Calculated properties

revPBE run on ordered CoGe0.625Si0.375 (R3) finished: average DOS within approximately ±0.4 eV of the Fermi level = 0.463 states/eV per atom
GGA-PBEsol run on Sn3PO4F3 (R3) finished: calculated minimum vertical band gap = 3.921 eV [lab value: optical gap = 4.31 eV (at room temperature, by diffuse reflectance, on a powder)]
r²SCAN run on Cu3SbSe4 (I-42m), +3% biaxial strain in the (001) plane finished: cell volume per atom = 23.1 Å³ per atom [lab value: unstrained Cu3SbSe4 (I-42m): volume = 22.59 Å³/atom (diffraction)]
PW91 run on Rb2K2Se3S3 (Cm) finished: hole effective mass (harmonic mean over directions) = 2.190 mₑ
HSE06+D3(BJ) run on ordered Sn0.5Ge0.5S2, free-standing 2D crystal finished: EA = 5.24 eV
r²SCAN run on ordered ZnSn0.5Si0.5O3 (R3), +2.4% biaxial strain in the (0001) plane finished: cell length a = 5.183 Å, c-axis lattice parameter = 13.50 Å, mass density = 5.925 g/cc, average nearest-neighbor distance ⟨dNN⟩ = 1.889 Å, distance from tin to the closest atom in its first coordination shell = 2.059 Å, first-shell Sn bond distance (max.) = 2.106 Å
HSE06@PBE run on Rb2PbO3 (Cmcm), -0.8% uniaxial strain along [100] finished: calculated band gap = 2.81 eV
PBE+D3(BJ) run on CdGeO2Br2 (Pmm2) finished: cell volume per atom = 19.0 Å³ per atom